First-principles data

monoclinic zirconium tantalum aluminum carbide (Zr5TaAl3C3) [Cm] was studied in PET-MAD-S 1.6 (machine-learned potential), where its average volume per atom equals 16.7 Å^3/atom.
triclinic AlCsC2S3O3 [P1] was studied in r2SCAN meta-GGA, where its average volume per atom equals 18.6 Å^3/atom.
Within r2SCAN meta-GGA, Cu3Au-type InNi3 (under uniaxial strain of -2.4% in the [001] direction) is found to have an average volume per atom of 12.6 Å^3/atom.
When unstrained AuNb3 (Pm-3n) is measured, the volume is 17.73 Å³/atom (diffraction). A15 AuNb3 (+3% (111) biaxial strain) was studied in OFR2, where its average volume per atom equals 17.8 Å^3/atom.